GFN1-xTB (tight binding) run on Sn₄Ge₁₀SiC [P1], -2.25% biaxial strain in the (001) plane finished: energy relative to the unstrained cell = 1.470 meV/atom, mean in-plane stress, positive in tension = -0.582 GPa
OFR2 run on Co₂YP₂ [P4/nmm] finished: density of states within about 0.2 eV of the Fermi level = 0.504 states/eV per atom, spin polarisation near the Fermi level = 8.97 %, largest spin moment on one atom = 0.586 μB
r2SCAN run on TaGe2 [C2/m] finished: mean distance from the Ge site to its first shell of neighbours = 2.755 Å
r2SCAN run on Au₂Hf [I4/mmm], at 9 GPa finished: lowest optical phonon at the zone centre (negative if imaginary) = 108.8 cm⁻¹
HSE06 run on GaY₃O₆ [Cmc2₁], at 2.5 GPa finished: computed smallest direct gap = 5.600 eV, median energy of the optical transitions = 11.01 eV; vs observed: GaY3O6 (Cmc21) at ambient pressure: band gap = 5.49 eV (powder, UV-visible absorption)
PET-MAD-S 1.6 (machine-learned potential) run on VZrSb [I4/mmm] finished: lowest optical phonon at the zone centre (negative if imaginary) = 40.23 cm⁻¹
PBEsol run on CuLaCaSSe₂ [Cmcm] finished: lowest optical phonon at the zone centre (negative if imaginary) = 55.60 cm⁻¹
HISS run on PdNb₃ [Pm-3n] finished: lowest optical phonon at the zone centre (negative if imaginary) = 31.54 cm⁻¹
PBEsol run on Mn3Pt5 [P2/m], +0.5% biaxial strain in the (001) plane finished: magnetic moment = 0.00 μB per atom
WC+SOC run on antiperovskite InLa₃N [Pm-3m], +3% biaxial strain in the (001) plane finished: density of states within about 0.2 eV of the Fermi level = 0.555 states/eV per atom
PBEsol run on ZrMgSe₂ [P6₃/mmc] finished: computed band gap = 0.31 eV
MEAM (force field) run on NiCo₃ [I4/mmm], +2% uniaxial strain along [110] finished: volume = 11.1 Å³ per atom
HSE12 run on CoRu₅W₂ [Amm2] finished: computed band gap = 0.00 eV
r²SCAN+rVV10 run on Al7AsSb6 [I-4m2] finished: volume = 28.2 Å³ per atom
rMS-RPBEl run on Bi₂SnHf₆ [P-62c] (remark: doubtful: it includes the strain energy of another functional's geometry) finished: formation energy = -0.17 eV per atom
HSE06 run on InGaAlSb3 [Cm], +3% uniaxial strain along [001] finished: lowest optical phonon at the zone centre (negative if imaginary) = 52.25 cm⁻¹